Calculated properties

| Compound | Symmetry | System | measured | Theory | Electron affinity χ at the slab's level of theory [eV] | Ionisation potential (IP) with the slab's exchange-correlation functional [eV] |
|---|---|---|---|---|---|---|
| (0001) Bi1 I3 surface | P-31m, No. 162 | - | Bi1 I3 (R-3): ionisation energy = 6.3 eV (film, ultraviolet photoelectron spectroscopy) | r2SCAN+rVV10 | 3.93 | 6.38 |
| (0001) Ag3 Na2 Rb1 Sb2 surface | R-3m, No. 166 | - | - | r2SCAN+rVV10 | 1.96 | 2.71 |
| CuBr-IV | P4/nmm | (001) surface | - | r2SCAN+rVV10 | 3.99 | 5.31 |